First-principles data

In₂Ti₂N (R3̄m); PBEsol; bulk elastic modulus: 115 GPa
Ge₅Te₆ (C2/m); r²SCAN; bulk elastic modulus: 36 GPa
AlIrLi₂ (F4̄3m); PBEsol; bulk elastic modulus: 102 GPa
marcasite-type RuP₂; r²SCAN; bulk elastic modulus: 200 GPa
Ga₄SbP₃ (I4̄2m); r2SCAN+rVV10; bulk elastic modulus: 79 GPa
MgP₂O₆ (C2/c); r2SCAN+rVV10; bulk elastic modulus: 69 GPa
Sc₄C₂Cl₅ (C2/m); r2SCAN+rVV10; bulk elastic modulus: 44 GPa
ilmenite-type SnTiO₃ (R3̄); r²SCAN; bulk elastic modulus: 32 GPa; vs observed: bulk modulus = 23 GPa (synchrotron powder diffraction in a diamond anvil cell to 19 GPa)
NaTlBaO3 (Cc); r²SCAN; bulk elastic modulus: 73 GPa
Zr₆ON₂ (P3̄1m); r2SCAN+rVV10; bulk elastic modulus: 174 GPa
Ru₃Ta (Pm3̄m); r²SCAN; bulk elastic modulus: 299 GPa
ZnCu₂GeSe₂S₂ (C2); r²SCAN; bulk elastic modulus: 75 GPa